crystal; symmetry; system; theory; remark; result; measured
LiVF3 (lithium vanadium fluoride); R-3; -; DFT (PBEsol); -; "cell length a 4.829 Å; c 15.07 Å; crystal density 3.761 g/cc; mean NN distance 1.933 Å; smallest first-neighbour distance of lithium 1.902 Å; maximum distance from Li to its first-shell neighbors 2.122 Å"; -
V3MoO6 (vanadium molybdenum oxide); R3; under uniaxial strain of +2.4% in the [0001] direction; DFT (PBE); doubtful; ⟨ε_⊥⟩ -1.042 %; -
Ge3Si; R3m; -1.5% biaxial strain in the (0001) plane; PET-OMat-S (machine-learned potential); -; V/N 22.3 Å³ per atom; -
MgScS2I; I-4m2; on the lattice of MgScSe2I; PET-MAD-S 1.6 (machine-learned potential); -; min. optical phonon freq. at Γ (imag. as negative) 36.85 1/cm; -
HfMoSe3Te; P3m1; -; optB88-vdW; -; formation energy -0.73 eV atom⁻¹; -
Pb2Bi; P63/mmc; -; r2SCAN meta-GGA; doubtful; N(E) within ~0.2 eV of E_F 0.489 states/eV per atom; -
Ba2ZrTiO6 (barium zirconium titanium oxide); P4/mmm; -; HSE06 hybrid DFT; -; calculated energy band gap 3.12 eV; Ba2ZrTiO6 (alloy, Pm-3m): band gap 3.3 eV (diffuse reflectance)
Cd5S4Te; I-4m2; -; vdW-DF-cx; -; conduction-band effective mass 0.10 mₑ; -
Hf3Co4Ni2Si6 (hafnium cobalt nickel silicide); F222; +1% (001) biaxial strain, out-of-plane dimension fixed; DFT (PBEsol); -; "mean NN distance 2.365 Å; smallest first-neighbour distance of silicon 2.236 Å; maximum distance from Si to its first-shell neighbors 2.336 Å"; -
W3MoS7Se; P3m1; -; GFN1-xTB (tight binding); -; V/N 17.4 Å³ per atom; -
intermetallic NaGa2; I4/mmm; -; DFT (PBEsol); -; calculated energy band gap 0.00 eV; -
WCu5; P6322; -; DFT (PBE); -; V/N 12.8 Å³ per atom; -
open-framework silicon (Si24); -; (100) biaxial strain, ε = +1.5%; DFT (PBEsol); -; "cell length a 3.799 Å; b-axis length 10.85 Å; c 12.85 Å; crystal density 2.113 g/cc; mean NN distance 2.360 Å; smallest first-neighbour distance of silicon 2.358 Å"; "Si (Cmcm): a = 3.815, b = 10.684, c = 12.628 Å (single crystal, 100 K, single-crystal X-ray diffraction, on the paper's own axes); unstrained Si (Si24, Cmcm): density 2.163 g/cm³"
Co2NBr; P-4m2; -; DFT (PBEsol); -; formation energy 0.13 eV atom⁻¹; -
MgSn2O5 (magnesium tin oxide); Cmcm; -; DFT (PBE); doubtful; reciprocal of the direction-averaged inverse hole effective mass 1.647 mₑ; -
TiSSe; P3m1; keeping the SnSSe lattice; r²SCAN+rVV10; doubtful: the gap is so narrow that the bands may be crossed or inverted; calculated energy band gap 0.14 eV; -
pyrite-type PtSb2; Pa-3; -; DFT (PBE); without LO-TO splitting; highest optical phonon frequency at Γ 186 1/cm; highest zone-centre phonon 202 cm⁻¹ (single crystal, 295 K, far-infrared reflectivity)
1T-tin(IV) selenide; -; -; PBE+D3(BJ); -; "cell length a 3.835 Å; c 6.000 Å; crystal density 6.013 g/cc; mean NN distance 2.727 Å; smallest first-neighbour distance of selenium 2.727 Å; maximum distance from Se to its first-shell neighbors 2.727 Å"; a = 3.811 Å (CdI2 type (C6)), density 6.01 g/cm³ (trigonal)
SiGe; P63/mmc; -; DFT-LDA; -; V/N 17.4 Å³ per atom; -
intermetallic FeCoPdMn; Pmmm; -; DFT (PBEsol); -; "average Fermi velocity 3.241 10⁵ m/s; spin polarization around the Fermi energy -53.95 %; max. atomic spin moment m_s 3.416 μB"; -
VNi3Te8 (vanadium nickel telluride); -; nanosheet, in-plane strain: +2.25%, biaxial; HSE06 hybrid DFT; doubtful: this k-mesh is coarse for a metal; WF 4.82 eV; -
ordered CoGe0.5Si0.5; P21; -; CHGNet 0.3.0+D3(BJ) (machine-learned potential); -; V/N 11.2 Å³ per atom; -
AlNb2AsS4; P-3m1; -; DFT (PBE); -; "crystal density 4.582 g/cc; mean NN distance 2.451 Å; cell length a 3.268 Å; c 16.30 Å; average nearest-neighbor distance at the 2-coordinate Al site 2.399 Å"; -
Sr2NbTiO6; I4/m; -; DFT (PBEsol); -; "stiffness matrix element C33 360.1 GPa; stiffness matrix element C44 36.88 GPa; isotropic Poisson ratio (VRH) 0.325; polycrystalline longitudinal sound velocity 7.020 km/s; transverse sound velocity v_t of the polycrystalline aggregate 3.576 km/s; elastic Debye temperature θ_D 516.5 K"; -
Zr3Si5Ge8; Pmm2; -; PW91; -; calculated energy band gap 0.00 eV; -
Mg2CeLa; Fm-3m; +0.5% biaxial strain in the (001) plane; PET-OMat-S (machine-learned potential); -; V/N 29.9 Å³ per atom; -
B2 TiAu; Pm-3m; -; DFT (PBE); -; V/N 17.5 Å³ per atom; volume 17.23 Å³/atom (diffraction)
intermetallic FeAu7; Fm-3m; -; PET-OMat-S (machine-learned potential); not the ground state; "polycrystalline longitudinal sound velocity 3.007 km/s; transverse sound velocity v_t of the polycrystalline aggregate 0.902 km/s; elastic Debye temperature θ_D 118.1 K"; -
Na2SeO4; Fddd; -; DFT (PBE); -; V/N 14.6 Å³ per atom; volume 13.94 Å³/atom (diffraction)
LiAuTaCl6 (lithium gold tantalum chloride); R3; pressure: 0.5 GPa; rev-vdW-DF2; -; volume strain ε_V -2.393 %; -
ordered Hg0.5Mg0.5S; P3m1; -; DFT (PBEsol); -; conduction-band effective mass 0.11 mₑ; -
ScNbO4 (scandium niobate); P-4m2; -; rev-vdW-DF2; doubtful; conduction-band effective mass 0.63 mₑ; -